DFT results

According to HSE06, BaHf3V8O24 (P-1) has an average volume per atom of 14.3 A^3/atom. At the r2SCAN level, CrSi2-type HfSn2 shows an average volume per atom of 22.3 A^3/atom. At the r2SCAN+rVV10 level, LiTl5Ag4S10 (Pc) shows an average volume per atom of 24.9 A^3/atom. According to HSE06, Li2CuPO4 (P3_221) has an average volume per atom of 10.9 A^3/atom. According to r2SCAN, YNi4Ge (P6_222) has an average volume per atom of 13.7 A^3/atom. At the r2SCAN+rVV10 level, CsIr4Ga2Ge2 (I4/mmm) shows an average volume per atom of 19.4 A^3/atom. At the r2SCAN level, Gd8AuGa7O24 (P-1) shows an average volume per atom of 11.6 A^3/atom. At the r2SCAN level, Ti3Ta18Nb3Hg5Cd (Cmm2) shows an average volume per atom of 18.5 A^3/atom. According to r2SCAN+rVV10, CsK3Si2As4 (Cm) has an average volume per atom of 30.7 A^3/atom. At the HSE06+D3 level, Sc2TeSe2 (R-3m) shows an average volume per atom of 24.8 A^3/atom. At the r2SCAN+rVV10 level, CsSc3Te5 (C2/m) shows an average volume per atom of 33.0 A^3/atom. At the r2SCAN+rVV10 level, PbMo3S6 (P-6m2) shows an average volume per atom of 19.6 A^3/atom. According to r2SCAN+rVV10, AlGe2As (Pmn2_1) has an average volume per atom of 22.9 A^3/atom. At the HSE06 level, PbIn15O24 (P2) shows an average volume per atom of 13.2 A^3/atom. At the r2SCAN+rVV10 level, Nb4Mo10P7S14 (P63) shows an average volume per atom of 17.1 A^3/atom. At the r2SCANh level, Ag31(TeI)(SO4)8Te7 (P1) shows an average volume per atom of 17.1 A^3/atom. At the r2SCAN+rVV10 level, NiIrSb2 (Pnnm) shows an average volume per atom of 18.2 A^3/atom. At the r2SCAN level, ZnAlAsS (Pca2_1) shows an average volume per atom of 21.2 A^3/atom. According to r2SCAN, ZrZnSi (Pnma) has an average volume per atom of 16.3 A^3/atom. At the r2SCAN level, Li8PbBi2ZnO12 (P2) shows an average volume per atom of 10.2 A^3/atom. At the r2SCAN level, CsCu6O8 (P4/m) shows an average volume per atom of 13.4 A^3/atom. According to r2SCAN+D4, Bi2O3 (P2/c) has an average volume per atom of 16.4 A^3/atom. When Bi2O3 (P-421c) is measured, the volume is 16.91 Å³/atom (diffraction). At the HSE06 level, irarsite (IrAsS) (P2_13) shows an average volume per atom of 16.1 A^3/atom. According to r2SCAN, LiScSe2 (R-3m) has an average volume per atom of 20.6 A^3/atom.